Calculated properties

rhombohedral Be2NiTa [R-3m] by a learned potential, on a structure that the potential relaxed and DFT didn't -> mean atomic volume of the structure optimised with a machine-learned potential and not with DFT 10.94 Å3/atom, energy of formation ΔEf from a machine-learned interatomic potential at the geometry optimized with that potential rather than DFT -0.286 eV atom⁻¹, ΔE_MLIP vs. competing phases (MLIP-relaxed, not DFT-relaxed) 89 meV atom⁻¹
tetragonal Hg3Ba2 [P4/mbm] by a learned potential, on a structure that the potential relaxed and DFT didn't -> mean atomic volume of the structure optimised with a machine-learned potential and not with DFT 33.42 Å3/atom, energy of formation ΔEf from a machine-learned interatomic potential at the geometry optimized with that potential rather than DFT -0.520 eV atom⁻¹, ΔE_MLIP vs. competing phases (MLIP-relaxed, not DFT-relaxed) 94 meV atom⁻¹
orthorhombic SnBa3N [Cmcm] by a learned potential, on a structure that the potential relaxed and DFT didn't -> mean atomic volume of the structure optimised with a machine-learned potential and not with DFT 32.57 Å3/atom, energy of formation ΔEf from a machine-learned interatomic potential at the geometry optimized with that potential rather than DFT -0.593 eV atom⁻¹, ΔE_MLIP vs. competing phases (MLIP-relaxed, not DFT-relaxed) 86 meV atom⁻¹
Ru2Os2B4H [P3m1] by a learned potential, on a structure that the potential relaxed and DFT didn't -> mean atomic volume of the structure optimised with a machine-learned potential and not with DFT 9.24 Å3/atom, energy of formation ΔEf from a machine-learned interatomic potential at the geometry optimized with that potential rather than DFT -0.174 eV atom⁻¹, ΔE_MLIP vs. competing phases (MLIP-relaxed, not DFT-relaxed) 67 meV atom⁻¹
trigonal Be3Co2 [P-3m1] by a learned potential, on a structure that the potential relaxed and DFT didn't -> mean atomic volume of the structure optimised with a machine-learned potential and not with DFT 9.97 Å3/atom, energy of formation ΔEf from a machine-learned interatomic potential at the geometry optimized with that potential rather than DFT 0.128 eV atom⁻¹, ΔE_MLIP vs. competing phases (MLIP-relaxed, not DFT-relaxed) 416 meV atom⁻¹
tetragonal Ag16O5 [P-42m] by a learned potential, on a structure that the potential relaxed and DFT didn't -> mean atomic volume of the structure optimised with a machine-learned potential and not with DFT 16.96 Å3/atom, energy of formation ΔEf from a machine-learned interatomic potential at the geometry optimized with that potential rather than DFT -0.012 eV atom⁻¹, ΔE_MLIP vs. competing phases (MLIP-relaxed, not DFT-relaxed) 55 meV atom⁻¹
tetragonal OsRe4W2SiB2 [P4/mbm] by a learned potential, on a structure that the potential relaxed and DFT didn't -> mean atomic volume of the structure optimised with a machine-learned potential and not with DFT 12.62 Å3/atom, energy of formation ΔEf from a machine-learned interatomic potential at the geometry optimized with that potential rather than DFT -0.169 eV atom⁻¹, ΔE_MLIP vs. competing phases (MLIP-relaxed, not DFT-relaxed) 64 meV atom⁻¹
monoclinic InLi5B3 [C2/m] by a learned potential, on a structure that the potential relaxed and DFT didn't -> mean atomic volume of the structure optimised with a machine-learned potential and not with DFT 13.60 Å3/atom, energy of formation ΔEf from a machine-learned interatomic potential at the geometry optimized with that potential rather than DFT -0.196 eV atom⁻¹, ΔE_MLIP vs. competing phases (MLIP-relaxed, not DFT-relaxed) 52 meV atom⁻¹
cubic Cd2PtCa [Fm-3m] by a learned potential, on a structure that the potential relaxed and DFT didn't -> mean atomic volume of the structure optimised with a machine-learned potential and not with DFT 19.82 Å3/atom, energy of formation ΔEf from a machine-learned interatomic potential at the geometry optimized with that potential rather than DFT -0.383 eV atom⁻¹, ΔE_MLIP vs. competing phases (MLIP-relaxed, not DFT-relaxed) 158 meV atom⁻¹
Nb2O5 [P2/m] by a learned potential, on a structure that the potential relaxed and DFT didn't -> mean atomic volume of the structure optimised with a machine-learned potential and not with DFT 12.05 Å3/atom, energy of formation ΔEf from a machine-learned interatomic potential at the geometry optimized with that potential rather than DFT -2.811 eV atom⁻¹, ΔE_MLIP vs. competing phases (MLIP-relaxed, not DFT-relaxed) 45 meV atom⁻¹; vs experiment: Nb2O5 (C2/c): volume 11.91 Å³/atom (diffraction); Nb2O5 (phase not stated): formation enthalpy -1940 kJ/mol (298 K)
Ir5PtBe4 [P4/mmm] by a learned potential, on a structure that the potential relaxed and DFT didn't -> mean atomic volume of the structure optimised with a machine-learned potential and not with DFT 11.40 Å3/atom, energy of formation ΔEf from a machine-learned interatomic potential at the geometry optimized with that potential rather than DFT -0.497 eV atom⁻¹, ΔE_MLIP vs. competing phases (MLIP-relaxed, not DFT-relaxed) 14 meV atom⁻¹
LiAlC2N4 [P42/nnm] by a learned potential, on a structure that the potential relaxed and DFT didn't -> mean atomic volume of the structure optimised with a machine-learned potential and not with DFT 12.31 Å3/atom, energy of formation ΔEf from a machine-learned interatomic potential at the geometry optimized with that potential rather than DFT -0.524 eV atom⁻¹, ΔE_MLIP vs. competing phases (MLIP-relaxed, not DFT-relaxed) 117 meV atom⁻¹
Li5Si2B [R-3m] by a learned potential, on a structure that the potential relaxed and DFT didn't -> mean atomic volume of the structure optimised with a machine-learned potential and not with DFT 14.45 Å3/atom, energy of formation ΔEf from a machine-learned interatomic potential at the geometry optimized with that potential rather than DFT -0.166 eV atom⁻¹, ΔE_MLIP vs. competing phases (MLIP-relaxed, not DFT-relaxed) 104 meV atom⁻¹
monoclinic PbTlTe2F2 [P2_1/m] by a learned potential, on a structure that the potential relaxed and DFT didn't -> mean atomic volume of the structure optimised with a machine-learned potential and not with DFT 26.78 Å3/atom, energy of formation ΔEf from a machine-learned interatomic potential at the geometry optimized with that potential rather than DFT -1.156 eV atom⁻¹, ΔE_MLIP vs. competing phases (MLIP-relaxed, not DFT-relaxed) 86 meV atom⁻¹
tetragonal RhScH [P4/mmm] by a learned potential, on a structure that the potential relaxed and DFT didn't -> mean atomic volume of the structure optimised with a machine-learned potential and not with DFT 11.84 Å3/atom, energy of formation ΔEf from a machine-learned interatomic potential at the geometry optimized with that potential rather than DFT -0.755 eV atom⁻¹, ΔE_MLIP vs. competing phases (MLIP-relaxed, not DFT-relaxed) 41 meV atom⁻¹
tetragonal lithium borohydride (LiBH4) [I-4] by a learned potential, on a structure that the potential relaxed and DFT didn't -> mean atomic volume of the structure optimised with a machine-learned potential and not with DFT 8.21 Å3/atom, energy of formation ΔEf from a machine-learned interatomic potential at the geometry optimized with that potential rather than DFT -0.347 eV atom⁻¹, ΔE_MLIP vs. competing phases (MLIP-relaxed, not DFT-relaxed) 24 meV atom⁻¹; vs experiment: LiBH4 (Pnma): formation enthalpy -190.8 kJ/mol (298 K)
hexagonal CuMgSi [P-62m] by a learned potential, on a structure that the potential relaxed and DFT didn't -> mean atomic volume of the structure optimised with a machine-learned potential and not with DFT 15.16 Å3/atom, energy of formation ΔEf from a machine-learned interatomic potential at the geometry optimized with that potential rather than DFT -0.078 eV atom⁻¹, ΔE_MLIP vs. competing phases (MLIP-relaxed, not DFT-relaxed) 98 meV atom⁻¹
Ag9O4 [R-3m] by a learned potential, on a structure that the potential relaxed and DFT didn't -> mean atomic volume of the structure optimised with a machine-learned potential and not with DFT 16.00 Å3/atom, energy of formation ΔEf from a machine-learned interatomic potential at the geometry optimized with that potential rather than DFT 0.016 eV atom⁻¹, ΔE_MLIP vs. competing phases (MLIP-relaxed, not DFT-relaxed) 89 meV atom⁻¹
LiPdAs [F-43m] by a learned potential, on a structure that the potential relaxed and DFT didn't -> mean atomic volume of the structure optimised with a machine-learned potential and not with DFT 16.25 Å3/atom, energy of formation ΔEf from a machine-learned interatomic potential at the geometry optimized with that potential rather than DFT -0.458 eV atom⁻¹, ΔE_MLIP vs. competing phases (MLIP-relaxed, not DFT-relaxed) 171 meV atom⁻¹
orthorhombic PtMgLi2S3 [Pmmn] by a learned potential, on a structure that the potential relaxed and DFT didn't -> mean atomic volume of the structure optimised with a machine-learned potential and not with DFT 17.89 Å3/atom, energy of formation ΔEf from a machine-learned interatomic potential at the geometry optimized with that potential rather than DFT -1.150 eV atom⁻¹, ΔE_MLIP vs. competing phases (MLIP-relaxed, not DFT-relaxed) 135 meV atom⁻¹
LuSiCl [P4/nmm] by a learned potential, on a structure that the potential relaxed and DFT didn't -> mean atomic volume of the structure optimised with a machine-learned potential and not with DFT 19.10 Å3/atom, energy of formation ΔEf from a machine-learned interatomic potential at the geometry optimized with that potential rather than DFT -1.365 eV atom⁻¹, ΔE_MLIP vs. competing phases (MLIP-relaxed, not DFT-relaxed) 162 meV atom⁻¹
Ti2Ga4Te [P4/nmm] by a learned potential, on a structure that the potential relaxed and DFT didn't -> mean atomic volume of the structure optimised with a machine-learned potential and not with DFT 17.24 Å3/atom, energy of formation ΔEf from a machine-learned interatomic potential at the geometry optimized with that potential rather than DFT -0.481 eV atom⁻¹, ΔE_MLIP vs. competing phases (MLIP-relaxed, not DFT-relaxed) 25 meV atom⁻¹
trigonal Bi4AuHf3K [P3m1] by a learned potential, on a structure that the potential relaxed and DFT didn't -> mean atomic volume of the structure optimised with a machine-learned potential and not with DFT 28.37 Å3/atom, energy of formation ΔEf from a machine-learned interatomic potential at the geometry optimized with that potential rather than DFT -0.205 eV atom⁻¹, ΔE_MLIP vs. competing phases (MLIP-relaxed, not DFT-relaxed) 182 meV atom⁻¹
trigonal ZnAg4TeO6 [P3_112] by a learned potential, on a structure that the potential relaxed and DFT didn't -> mean atomic volume of the structure optimised with a machine-learned potential and not with DFT 13.85 Å3/atom, energy of formation ΔEf from a machine-learned interatomic potential at the geometry optimized with that potential rather than DFT -0.759 eV atom⁻¹, ΔE_MLIP vs. competing phases (MLIP-relaxed, not DFT-relaxed) 27 meV atom⁻¹
monoclinic WAlNaO4F2 [P2_1/c] by a learned potential, on a structure that the potential relaxed and DFT didn't -> mean atomic volume of the structure optimised with a machine-learned potential and not with DFT 12.34 Å3/atom, energy of formation ΔEf from a machine-learned interatomic potential at the geometry optimized with that potential rather than DFT -2.816 eV atom⁻¹, ΔE_MLIP vs. competing phases (MLIP-relaxed, not DFT-relaxed) 90 meV atom⁻¹
cubic TlCu2Sc [Fm-3m] by a learned potential, on a structure that the potential relaxed and DFT didn't -> mean atomic volume of the structure optimised with a machine-learned potential and not with DFT 16.24 Å3/atom, energy of formation ΔEf from a machine-learned interatomic potential at the geometry optimized with that potential rather than DFT -0.225 eV atom⁻¹, ΔE_MLIP vs. competing phases (MLIP-relaxed, not DFT-relaxed) 24 meV atom⁻¹
trigonal BiIn5Pt3 [P3m1] by a learned potential, on a structure that the potential relaxed and DFT didn't -> mean atomic volume of the structure optimised with a machine-learned potential and not with DFT 21.94 Å3/atom, energy of formation ΔEf from a machine-learned interatomic potential at the geometry optimized with that potential rather than DFT -0.445 eV atom⁻¹, ΔE_MLIP vs. competing phases (MLIP-relaxed, not DFT-relaxed) 31 meV atom⁻¹
Li3Pt2B [P4/mbm] by a learned potential, on a structure that the potential relaxed and DFT didn't -> mean atomic volume of the structure optimised with a machine-learned potential and not with DFT 11.55 Å3/atom, energy of formation ΔEf from a machine-learned interatomic potential at the geometry optimized with that potential rather than DFT -0.349 eV atom⁻¹, ΔE_MLIP vs. competing phases (MLIP-relaxed, not DFT-relaxed) 119 meV atom⁻¹
Ca3SbN [P63/mmc] by a learned potential, on a structure that the potential relaxed and DFT didn't -> mean atomic volume of the structure optimised with a machine-learned potential and not with DFT 23.20 Å3/atom, energy of formation ΔEf from a machine-learned interatomic potential at the geometry optimized with that potential rather than DFT -1.180 eV atom⁻¹, ΔE_MLIP vs. competing phases (MLIP-relaxed, not DFT-relaxed) 38 meV atom⁻¹; vs experiment: Ca3SbN (Pm-3m): volume 22.87 Å³/atom (diffraction)
hexagonal V4TiB4P3 [P-6m2] by a learned potential, on a structure that the potential relaxed and DFT didn't -> mean atomic volume of the structure optimised with a machine-learned potential and not with DFT 10.56 Å3/atom, energy of formation ΔEf from a machine-learned interatomic potential at the geometry optimized with that potential rather than DFT -0.869 eV atom⁻¹, ΔE_MLIP vs. competing phases (MLIP-relaxed, not DFT-relaxed) 5 meV atom⁻¹